InNaRbKF6 (F-43m, No. 216) / SevenNet-l3i5 (machine-learned potential) (remark: without LO-TO splitting) / top zone-centre optical mode 485 cm-1
ordered GaAs0.4Sb0.6 (R-3m, No. 166) / PBEsol / average DOS within approximately ±0.2 eV of the Fermi level 0.467 states/eV per atom
InSr2SbO6 (C2/m, No. 12) / r2SCAN / calculated minimum vertical band gap 2.626 eV; vs expt.: InSr2SbO6 (P21/c): optical gap 4.0 eV (roughly, leaving aside a weak absorption at lower energies, at room temperature, by diffuse reflectance, on a powder)
AlGa3N2As2 (P3m1) / PBEsol / mean atomic volume 16.6 Å³/atom
Ti2CO (P-3m1, No. 164) / PBEsol / lowest q = 0 optical phonon frequency ν_opt (minus sign if imaginary) 98.10 cm-1
Cu2CdBaP2 (P-3m1, No. 164) / r2SCAN+SOC / average DOS within approximately ±0.2 eV of the Fermi level 0.109 states/eV per atom
CaSrNI (P-3m1, No. 164), -1.5% biaxial strain parallel to (0001) / AM05 / total energy per atom referenced to zero strain 4.163 meV/atom / average in-plane stress (tensile positive) -1.877 GPa
Cs2ZrBr5I (I4mm), -1.6% biaxial strain in the (100) plane / PBEsol (remark: without LO-TO splitting) / top zone-centre optical mode 227 cm-1
ordered Hf0.5Ti0.5Se2 (P2/m, No. 10), +2% biaxial strain parallel to (100) / LDA / average DOS within approximately ±0.2 eV of the Fermi level 0.261 states/eV per atom / total energy per atom referenced to zero strain 6.956 meV/atom / average in-plane stress (tensile positive) 2.634 GPa
ordered Ta0.25Nb0.75AsP (P1, No. 1) / PBEsol / mean atomic volume 16.7 Å³/atom
Nb2Ta (Cmmm, No. 65) / PET-MAD-S 1.6 (machine-learned potential) / mean atomic volume 18.2 Å³/atom
Mg2TaIn (P4/mmm) / PBEsol / lowest q = 0 optical phonon frequency ν_opt (minus sign if imaginary) 122.8 cm-1 / ab-plane electron-phonon resistivity at 300 K 11.72 uOhm cm / c-axis electron-phonon resistivity at 300 K 11.40 uOhm cm / total EPC strength λ 0.143 / electron mean free path at 300 K 17.44 nm
SrZn2O3 (Immm) / HLE17 / electron effective mass 0.33 mₑ
SnY3C (Pm-3m, No. 221) / WC / average DOS within approximately ±0.2 eV of the Fermi level 0.427 states/eV per atom
MoTiS3Se (P3m1, No. 156), ε_[11-20] = +2.25%, uniaxial / LDA / average DOS within approximately ±0.2 eV of the Fermi level 0.387 states/eV per atom
GaZn2Ca3 (P4/mmm, No. 123), +1% biaxial strain parallel to (100) / r2SCAN / lowest q = 0 optical phonon frequency ν_opt (minus sign if imaginary) 82.95 cm-1